Computed values

According to DFT (LDA), GeSiO4 [Cmmm, orthorhombic] has a total (electronic + ionic) dielectric constant of 11.8.

According to DFT-r2SCAN, Pb2SSe [R3m, rhombohedral] has a directionally averaged hole effective mass (harmonic mean) of 0.618 m0.

At the DFT (LDA) level, TiCo2Al2 [I4/mmm] (+2% biaxial strain in the (001) plane) shows a near-Fermi-level density of states (DOS, window half-width ≈ 0.2 eV) of 1.036 states/eV per atom, an electron spin polarization in an energy window around E_F of -24.91 % and a maximum local spin moment of 1.205 Bohr magnetons.

In experiments on TiEuO3 (Pm-3m), the volume is 11.91 Å³/atom (diffraction). At the DFT-PBEsol level, cubic TiEuO3 shows an atomic volume of 11.7 Å^3/atom.

According to DFT-PBE, MgSnO2 [Pmc21] (on the lattice of MgZnO2) has a calculated VBM–CBM gap of 0.00 eV.

According to DFT-r2SCAN, ZnAg6Si [Pmm2, orthorhombic] has an atomic volume of 16.6 Å^3/atom.

According to PET-OMAD-S (machine-learned potential), AlGaAsSb [P3m1, trigonal] (uniaxially strained by +1.6% along [0001], zero transverse strain) has a lowest zone-center optical phonon frequency (negative if imaginary) of 55.19 cm⁻¹.

According to rev-vdW-DF2, SnReSe4 [P2/m] (at 1 GPa) has a net spin moment of 0.00 μB/atom.

At the vdW-DF-cx level, CsCl-type MgLu shows a compression modulus of 47 GPa.

According to PET-MAD-S 1.6+D3(BJ) (machine-learned potential), GaIn3TeSe3 [P3m1, trigonal] (under uniaxial strain of +2% in the [0001] direction) has a strain energy E_s of 1.262 meV per atom and a uniaxial normal stress (compression negative) of 0.645 GPa.

According to optB88-vdW, NbTa5 [Pmmm, orthorhombic] has an E_f of 0.17 eV atom⁻¹.

At the LAK level, SnSiO4 [P2] shows a directionally averaged hole effective mass (harmonic mean) of 6.088 m0.

At the DFT-PBEsol level, BaSrCl4 [P4/mmm] shows a total (electronic + ionic) dielectric constant of 7.8.

At the MACE-MPA-0 (machine-learned potential) level, GeSi3O8 [P3] shows an atomic volume of 16.8 Å^3/atom.

According to PBEsol+D3, AuAsSSe [R3m] (at 3 GPa) has a directionally averaged hole effective mass (harmonic mean) of 0.522 m0.

According to DFT (LDA), NbRu4CrN6 [P-3m1, trigonal] has a net spin moment of 0.10 μB/atom.

According to MACE-MPA-0 (machine-learned potential), Ru2Nb3Ta3C4 [P-3m1, trigonal] (under uniaxial strain of +2% in the [1-100] direction) has an atomic volume of 13.3 Å^3/atom.

At the GW (G0W0 from PBE) level, CaLiSb [P4/nmm, tetragonal] ((001) in-plane biaxial strain of +2%) shows a calculated VBM–CBM gap of 1.75 eV.

In the lab, ScN (Fm-3m) shows an electronic permittivity of 8.3 (film, spectroscopic ellipsometry) and a refractive index of 2.46. According to DFT-PBE, zinc-blende ScN has an ε_∞ (isotropic average) of 6.646, a mean long-wavelength refractive index of 2.578 and an extraordinary minus ordinary refractive index of 0.000.

At the DFT-PBE level, TaNbGe [P3m1] shows a compression modulus of 156 GPa.

At the PET-OMat-S+D3(BJ) (machine-learned potential) level, Zr2TiSnS8 [C2/c] shows an E_f of -1.26 eV atom⁻¹.

According to DFT-PBE, ZrHfO4 [P-4m2, tetragonal] ((001) in-plane biaxial strain of +3%) (remark: without LO-TO splitting) has a top zone-centre optical mode of 608 cm⁻¹.

According to DFT-PBEsol, rhombohedral Sb [R-3m] (+0.5% biaxial strain in the (0001) plane) (remark: doubtful: the k-mesh, or the interpolation on it, may be too coarse) has a near-Fermi-level density of states (DOS, window half-width ≈ 0.2 eV) of 0.069 states/eV per atom.

According to SevenNet-l3i5 (machine-learned potential), Cr4S3Se3 [R3] (+0.8% uniaxial strain along [0001]) has an atomic volume of 18.9 Å^3/atom.